{"formula": "Fe3Se3S", "sg": "R-3m, rhombohedral", "xc": "HSE06", "DOS near EF (about ±0.4 eV) [states/eV per atom]": 0.245, "spin polarization near the Fermi level [%]": 97.47, "largest atomic spin magnetic moment [μB]": 3.919}
{"formula": "Cs3WO8", "sg": "I-42m", "xc": "PBEsol", "formation energy [eV per atom]": -1.24}
{"formula": "Ta3PtS4Te4", "sg": "R3m, rhombohedral", "xc": "BEEF-vdW", "remark": "doubtful: it includes the strain energy of another functional's geometry", "formation energy [eV per atom]": -0.57}
{"formula": "Ni3Au4", "sg": "I4/mmm, tetragonal", "case": "uniaxially strained by +2.4% along [100], zero transverse strain", "xc": "PBEsol", "average nearest-neighbor distance [Å]": 2.573, "shortest Au–neighbor distance in the first coordination shell [Å]": 2.642, "maximum distance from Au to its first-shell neighbors [Å]": 2.950}
{"formula": "SrTiV2O8", "sg": "P-3m1", "case": "+3.6% biaxial strain in the (11-20) plane, other dimensions held", "xc": "PBEsol", "conduction-band effective mass [m₀]": 1.07}
{"formula": "Al5PSb4", "sg": "I-4, tetragonal", "xc": "optB88-vdW", "remark": "doubtful: it includes the strain energy of another functional's geometry", "formation energy [eV per atom]": -0.34}
{"formula": "NbTaAl", "sg": "P63/mmc", "xc": "r2SCAN", "incompressibility [GPa]": 176}
{"formula": "Ni4Ag5", "sg": "I4/mmm, tetragonal", "xc": "r²SCAN+rVV10", "DOS near EF (about ±0.2 eV) [states/eV per atom]": 0.568, "spin polarization near the Fermi level [%]": -48.36, "largest atomic spin magnetic moment [μB]": 0.637}
{"formula": "HgCdSeTe", "sg": "P3m1", "xc": "Stillinger-Weber (force field)", "volume [Å3/atom]": 30.8}
{"formula": "dichromium nitride (Cr2N)", "sg": "I41/amd, tetragonal", "xc": "WC", "DOS near EF (about ±0.2 eV) [states/eV per atom]": 0.992}
{"formula": "Mn23Si6", "sg": "Fm-3m", "case": "at 1.5 GPa", "xc": "r2SCAN", "remark": "doubtful", "incompressibility [GPa]": 98}
{"formula": "L10 NbIr", "case": "-0.8% isotropic strain within the (100) plane", "xc": "PET-MAD-S 1.6 (machine-learned potential)", "volume [Å3/atom]": 15.9, "measured": "unstrained NbIr (P4/mmm): volume = 15.68 Å³/atom (diffraction)"}
{"formula": "BaCaPd2Si2", "sg": "P4mm", "xc": "PBEsol", "DOS near EF (about ±0.2 eV) [states/eV per atom]": 0.667}
{"formula": "VCr7", "sg": "I4/mmm, tetragonal", "case": "2 GPa", "xc": "r²SCAN+rVV10", "DOS near EF (about ±0.2 eV) [states/eV per atom]": 0.531}
{"formula": "HgCd4Te5", "sg": "R3m, rhombohedral", "xc": "LDA", "C44 [GPa]": 13.13, "Voigt-Reuss-Hill Poisson ratio ν_VRH": 0.350, "longitudinal sound velocity vl (polycrystalline) [km s⁻¹]": 3.211, "S-wave velocity of the polycrystalline material [km s⁻¹]": 1.542, "elastic-constant Debye temperature TD [K]": 159.9}
{"formula": "Sr3Ga", "sg": "P4/mmm, tetragonal", "xc": "PBEsol", "remark": "doubtful", "avg. Fermi velocity vF [10⁵ m/s]": 3.064}
{"formula": "CrFePt2", "sg": "Pmm2", "xc": "r2SCAN", "remark": "not the ground state", "net spin moment [μB/atom]": 1.58}
{"formula": "Sr2MgAsPO8", "sg": "R3m, rhombohedral", "xc": "r2SCAN", "conduction-band effective mass [m₀]": 0.44}
{"formula": "Ti2ZnN MAX phase", "case": "+2% isotropic strain within the (0001) plane", "xc": "r2SCAN", "volume [Å3/atom]": 13.4}
{"formula": "Fe2Sn", "sg": "P-3m1, trigonal", "xc": "PET-OMat-S (machine-learned potential)", "polycrystalline shear modulus in the Voigt-Reuss-Hill approximation [GPa]": 33.89, "E_VRH [GPa]": 91.78, "C11 [GPa]": 187.8, "C12 [GPa]": 62.98, "C13 [GPa]": 66.80, "C33 [GPa]": 173.8}
{"formula": "AlGaSnBi2", "sg": "P42/mmc", "xc": "HSE06", "remark": "doubtful: it includes the strain energy of another functional's geometry", "formation energy [eV per atom]": 0.19}
{"formula": "manganese tribromide (MnBr3)", "sg": "R-3, rhombohedral", "case": "spins antiparallel between neighbouring (10-10) planes", "xc": "r²SCAN+rVV10", "crystal density [g/cm^3]": 4.474, "average nearest-neighbor distance [Å]": 2.433}
{"formula": "HgGaSbTe", "sg": "R3m", "xc": "SevenNet-l3i5 (machine-learned potential)", "volume [Å3/atom]": 33.2}
{"formula": "Bi4Sb2Se3", "sg": "P-3m1, trigonal", "xc": "LDA", "remark": "doubtful: it includes the strain energy of another functional's geometry", "formation energy [eV per atom]": -0.14}